DFT results

1. tantalum niobium nitride TaNb5N6 (space group C2/m): DFT (PBE) volume 10.9 Å³ per atom
2. ScBiSb2Te6, sheet, +1.5% biaxial strain in its plane: DFT (PBEsol) (remark: doubtful) electron affinity 4.16 eV
3. tin magnesium oxide SnMgO2 (space group P4mm): r²SCAN+D3(BJ) energy of formation -1.96 eV per atom
4. Mo3VSe4Te4 (space group Cm): r²SCAN+rVV10 volume 23.1 Å³ per atom
5. HfGeSi2O8 (space group C2): HSE06@PBE calculated band gap 6.26 eV
6. Cd-Pb compound Cd7Pb (space group P4/mmm): MACE-MPA-0 (machine-learned potential) energy of formation 0.03 eV per atom
7. Cs2RbInF6 (space group Fm-3m): r2SCAN meta-GGA calculated band gap 6.12 eV
8. lead tin titanium oxide Pb2SnTiO6 (space group P4mm), +2% equibiaxial strain in (001), other strain components zero: r2SCAN meta-GGA energy relative to the unstrained cell 10.81 meV/atom, mean in-plane stress, positive in tension 6.253 GPa
9. yttrium calcium selenide Y2CaSe4 (space group P3m1), pressurized to 1.5 GPa: DFT (PBEsol) lattice constant a 4.757 Å, lattice constant c 11.84 Å, density 3.822 g/cm³, mean distance to the nearest neighbour 2.646 Å, mean distance from the Ca site to its first shell of neighbours 2.658 Å [measured: Y2CaSe4 (Yb3Se4 type) at ambient pressure: density 4.47 g/cm³ (X-ray)]
10. ScAlN2 (space group P4/mmm): DFT (PBEsol) (remark: doubtful) lowest optical phonon at the zone centre (negative if imaginary) 206.9 cm⁻¹
11. Hf2NiCu (space group Amm2), -0.5% biaxial strain in the (001) plane: DFT (PBEsol) volume 16.0 Å³ per atom
12. α-LiGaO2 (space group R-3m), -1.2% strain applied along the [11-20] axis: r2SCAN meta-GGA energy relative to the unstrained cell 1.277 meV/atom, uniaxial stress, positive in tension -3.959 GPa
13. InAlPAs (space group P3m1): DFT (PBEsol) calculated smallest direct gap 0.782 eV
14. ordered ZrS1.5Se0.5 (space group P3m1): r2SCAN meta-GGA mean electron mass 0.66 electron masses
15. ferroelectric LiTaO3 (space group R3c): HSE06@PBE calculated band gap 5.65 eV [measured: band gap 4.7 eV]
16. ordered W0.75Mo0.25O3 (space group P4), (001) in-plane biaxial strain of +2%: PET-OMAD-S (machine-learned potential) energy relative to the unstrained cell 4.864 meV/atom, mean in-plane stress, positive in tension 3.349 GPa
17. indium gallium aluminum phosphide In3Ga2Al3P8 (space group Cm), (001) in-plane biaxial strain of +0.75%: r2SCAN meta-GGA calculated band gap 1.74 eV
18. zirconium silver zinc carbide ZrAgZnC2 (space group I-4m2), pressurized to 3 GPa: MACE-MPA-0 (machine-learned potential) volume 18.4 Å³ per atom
19. Co-Fe compound CoFe (space group Pm-3m): r2SCAN meta-GGA net moment 2.42 μB per atom [measured: saturation moment per atom 2.5 μB (0 K)]
20. Ru-Ga compound RuGa3 (space group P42/mnm): PET-OMat-S (machine-learned potential) energy of formation -0.36 eV per atom
21. silver zinc indium sulfide Ag2ZnIn2S5 (space group P3m1): DFT-LDA density of states within about 0.4 eV of the Fermi level 0.310 states/eV per atom
22. Pb2SbAuTe5 (space group P3m1): DFT-LDA density of states within about 0.2 eV of the Fermi level 0.650 states/eV per atom
23. Sc2Hf3C4N (space group R3m): MACE-MPA-0 (machine-learned potential) lowest optical phonon at the zone centre (negative if imaginary) 70.78 cm⁻¹
24. Mg-Ir compound Mg3Ir (space group P63/mmc): DFT (PBE) volume 18.8 Å³ per atom [measured: volume 18.43 Å³/atom (diffraction)]